DFT results

| Compound | Space group | Case | Theory | Remark | Result | experiment |
|---|---|---|---|---|---|---|
| Li2RhGa | No. 216 | - | optB88-vdW | - | calculated bandgap energy 0.00 eV | - |
| ordered In0.5Al0.5Sb | No. 38 | shear strain of +4.5% between the [100] and [010] directions | WC | - | calculated bandgap energy 0.00 eV | - |
| elpasolite Rb2NaYF6 | No. 225 | - | PBE | - | effective mass of electrons 0.52 m₀ | - |
| WC-type NbN | - | - | PBE | - | mean atomic volume 11.0 Å³ per atom | volume 10.44 Å³/atom (diffraction) |
| ordered Cd0.5Zn0.5Te | No. 156 | - | GW (G0W0 from PBE) | - | calculated smallest direct gap 1.615 eV | - |
| cubic BaTiO3 | - | - | PBE | - | mean atomic volume 13.0 Å³ per atom | volume 12.86 Å³/atom (diffraction) |
| ordered Hf0.5Zr0.5O2 | No. 7 | pressurized to 4 GPa | HSE06@PBE | - | calculated smallest direct gap 5.906 eV | - |
| HfTa3Si4 | No. 25 | - | PBEsol | - | DOS within ~0.2 eV of E_F 0.455 states/eV per atom | - |
| MgPb2TeO6 | No. 225 | +1.5% (001) biaxial strain, out-of-plane dimension fixed | r2SCAN | doubtful | directional harmonic mean hole mass ⟨1/m_h*⟩⁻¹ 1.552 m₀ | - |
| Hf2TiNiSi8 | No. 6 | - | PBEsol | - | mean atomic volume 14.9 Å³ per atom | - |
| Ta2TiC3 | No. 71 | -1.5% (010) biaxial strain | PBE | - | DOS within ~0.2 eV of E_F 0.301 states/eV per atom; strain energy 12.02 meV atom⁻¹; average in-plane stress (tensile positive) -12.23 GPa | - |
| zinc-blende BP | - | +3% (001) biaxial strain, out-of-plane dimension fixed | LDA | - | strain energy 26.30 meV atom⁻¹; average in-plane stress (tensile positive) 11.69 GPa | - |
| Co5SbAs | No. 227 | - | PBE | - | magnetization M 0.79 μ_B/atom | - |
| Zn7Se2Te5 | R3m | -2.4% biaxial strain in the (0001) plane | Stillinger-Weber (force field) | - | mean atomic volume 26.0 Å³ per atom | - |
| Mn2AlB2 MAB phase | No. 65 | - | PBE | - | mean atomic volume 9.1 Å³ per atom | volume 9.35 Å³/atom (diffraction) |
| TaNbSb2O10 | No. 6 | - | r2SCAN | - | ρ_calc 5.864 g/cc; average distance from each atom to its closest neighbor 1.912 Å; lattice parameter a 3.833 Å; b-axis length 3.850 Å; lattice constant c 13.00 Å; β (conventional cell) 90.13 degrees | - |
| LiPSe2 | No. 12 | - | PET-OMat-S (machine-learned potential) | - | elastic Debye temperature θ_D 218.1 K | - |
| TiWTaC3 | No. 5 | - | PBEsol | - | lattice parameter a 5.333 Å; b-axis length 9.252 Å; lattice constant c 3.082 Å; ρ_calc 12.00 g/cc; average distance from each atom to its closest neighbor 2.164 Å | - |
| B1 ZnO | - | - | PBEsol | - | mean electronic dielectric constant ε_∞ 5.420; mean long-wavelength refractive index 2.328; double refraction (n_e − n_o) 0.000 | ZnO (P63mc): refractive index 2 (visible); ZnO (wurtzite, P63mc): electronic permittivity 3.7 (298 K); ZnO (zincite, P63mc): size of the birefringence 0.016 (at 589 nm, natural crystal, 99.63% ZnO) |
| BaMnSb2 | No. 139 | +1% (001) biaxial strain, out-of-plane dimension fixed | PET-OMat-S (machine-learned potential) | - | strain energy 1.273 meV atom⁻¹; average in-plane stress (tensile positive) 0.640 GPa | - |
| MgGe2ZrO5 | No. 156 | - | r2SCAN+rVV10 | without LO-TO splitting | maximum zone-center phonon frequency (no LO-TO splitting) 746 cm⁻¹ | - |
| TiZrNTe2 | - | nanosheet, +0.75% in-plane biaxial strain | PBE | doubtful | WF 4.41 eV | - |
| wurtzite CdS | No. 186 | - | PBE | - | frequency of the lowest Γ-point optical mode (negative values denote imaginary frequencies) 40.55 cm⁻¹ | - |
| ThRu2Ge2 | I4/mmm | - | r2SCAN+rVV10 | - | DOS within ~0.2 eV of E_F 0.436 states/eV per atom | - |